First-principles data

r2SCAN+rVV10 run on BaCeP2 (Fd-3m) finished: V/N = 28.7 A^3/atom
HSE06+D3 run on AuGaTe2 (I-42d) finished: V/N = 28.6 A^3/atom
revTPSS run on KAg2PS4 (I-42m) finished: V/N = 22.6 A^3/atom; vs measured: volume 22.56 Å³/atom (diffraction)
DFT-HSE06 run on MgZnBe2S4 (I-4) finished: V/N = 17.5 A^3/atom
DFT-r2SCAN run on NaAsP2S6 (P2_1) finished: V/N = 23.6 A^3/atom
DFT-HSE06 run on Tl2Mg2(SO4)3 langbeinite finished: V/N = 13.5 A^3/atom
DFT-r2SCAN run on tetraindium triselenide (In4Se3) (Pnma) finished: V/N = 31.8 A^3/atom
DFT-r2SCAN run on Na2Ga2SiP4 (P-421m) finished: V/N = 19.8 A^3/atom
DFT-HSE06 run on Cu2Ti3Nb2O12 (P21/c), no spin finished: V/N = 12.1 A^3/atom
DFT-r2SCAN run on ScRh3Ga2 (Cmmm) finished: V/N = 14.4 A^3/atom
DFT-r2SCAN run on LiInSn2P4 (I-4) finished: V/N = 24.5 A^3/atom
DFT-r2SCAN run on Fe5TiO9 (Cc) finished: V/N = 10.1 A^3/atom
r2SCAN+rVV10 run on aluminum vanadate (AlVO4) (P-1) finished: V/N = 11.7 A^3/atom
DFT-r2SCAN run on Na2TaWO6 (R-3) finished: V/N = 11.7 A^3/atom
DFT-r2SCAN run on Li3MgHf8Zr4N16 (P4/mmm) finished: V/N = 11.3 A^3/atom
r2SCAN+rVV10 run on α-mercuric iodide (P4_2/nmc) finished: V/N = 40.2 A^3/atom; vs measured: volume 39.46 Å³/atom (diffraction)
r2SCAN+rVV10 run on K3Bi2InS6 (R3m) finished: V/N = 27.1 A^3/atom
HSE06+D3 run on BeIBr (Pna2_1) finished: V/N = 29.6 A^3/atom
DFT-r2SCAN run on Ba2CuReN4 (P2_1/m) finished: V/N = 17.4 A^3/atom
DFT-r2SCAN run on BaMgTe2O6 (Cmcm) finished: V/N = 16.0 A^3/atom
DFT-r2SCAN run on NbZn2Ga (Cmcm) finished: V/N = 15.2 A^3/atom
r2SCAN+rVV10 run on Pt3HfS8 (P-3m1) finished: V/N = 20.0 A^3/atom
r2SCAN+U run on Cu3O4 (P21/c) finished: V/N = 10.1 A^3/atom
HSE06+D3 run on (S12)(CO2) (C2/m) finished: V/N = 23.8 A^3/atom
DFT-r2SCAN run on La4B6O15 (C2/c) finished: V/N = 10.7 A^3/atom
DFT-r2SCAN run on La3Sc3Sb5Te (P3m1) finished: V/N = 30.0 A^3/atom
DFT-HSE06 run on Cs4B6Sb11 (F23) finished: V/N = 36.7 A^3/atom
DFT-r2SCAN run on B2 CaPd finished: V/N = 21.5 A^3/atom
revTPSS run on Na2AgPS4 (Pmn21) finished: V/N = 22.5 A^3/atom
r2SCAN+rVV10 run on Zn3AsI3 (Pmm2) finished: V/N = 30.3 A^3/atom
r2SCAN+rVV10 run on Y2Sn3Te6 (C2/m) finished: V/N = 33.5 A^3/atom
DFT-r2SCAN run on TiMn3B4 (Pm) finished: V/N = 9.1 A^3/atom